First-principles data

Compound  Symmetry  Case  Theory  Remark  Highest Γ-point phonon frequency [cm-1]  experimental value
wurtzite HgSe  -  -  Stillinger-Weber (force field)  without LO-TO splitting  216  HgSe (F-43m): highest zone-centre phonon = 132 cm⁻¹ (far-infrared reflectivity)
Co2Fe3  C2/m  -  MACE-MPA-0 (machine-learned potential)  without LO-TO splitting  279  -
Zn2BNbAs4  I-4  -  PET-MAD-S 1.6 (machine-learned potential)  without LO-TO splitting  540  -
Bi2Te3  -  2D form, in-plane εxx = εyy = +2.25%  PET-OMAD-S (machine-learned potential)  without LO-TO splitting  143  -
SnGeS2  Pmn21  at 8 GPa  rVV10  without LO-TO splitting  305  -
ordered CdSe0.5Te0.5  P-4m2  -  WC  without LO-TO splitting  170  -
P  Cmce  -0.5% biaxial strain in the (010) plane  PBE+D3(BJ)  without LO-TO splitting  466  unstrained P (orthorhombic A17 black phosphorus, Cmce): highest zone-centre phonon = 467 cm⁻¹ (Raman)
KGdIr2S6  P4/mmm  -  PET-OMat-S (machine-learned potential)  without LO-TO splitting  509  -
TiCoBi  F-43m  in the ZrCoBi lattice  r²SCAN  doubtful; without LO-TO splitting  195  -
In3ScAl2N6  P31m  under uniaxial strain of -2.4% in the [11-20] direction, other dimensions fixed  PBE  without LO-TO splitting  684  -
AlSb  -  -1.6% [110] uniaxial strain  r²SCAN  without LO-TO splitting  318  unstrained AlSb (F-43m): highest zone-centre phonon = 319 cm⁻¹ (infrared reststrahlen reflectivity)
In2GaSb3  Imm2  -  PET-OMAD-S (machine-learned potential)  without LO-TO splitting  201  -
Ga2PAs  P3m1  on the lattice of In2PAs  PBEsol  without LO-TO splitting  263  -
WZrRuN3  P-6  -  PET-OMat-S (machine-learned potential)  without LO-TO splitting  654  -
ReWMo2S8  P-6m2  -  GFN1-xTB (tight binding)  doubtful: it relaxed to a cell whose proportions differ from the given one's by over 8%; without LO-TO splitting  437  -
ordered Si0.5Sn0.5  R-3m  (11-20)-plane biaxial strain: +2%  PBE  without LO-TO splitting  410  -